[the RPA on formation and cohesion (on r2SCAN's orbitals)] Re4CN [P-6m2]: RPA formation energy = -0.05 eV per atom, RPA cohesive energy = 7.27 eV per atom
[DFT (PBEsol)] Lu4GaTe3 (lutetium gallium telluride) [Cmmm, orthorhombic]: shear modulus = 35 GPa, modulus of elasticity = 89 GPa
[r2SCAN meta-GGA] Sr3Ge2As4 [P-1]: mean atomic volume = 27.5 Å³ per atom [expt.: Sr3Ge2As4 (P21/c): volume = 27.21 Å³/atom (diffraction)]
[DD-r2SCANH with spin-orbit coupling] InNbMoO7 [P21/m]: DD-r²SCANH E_g(min. direct) − E_g(fundamental) = 0.33 eV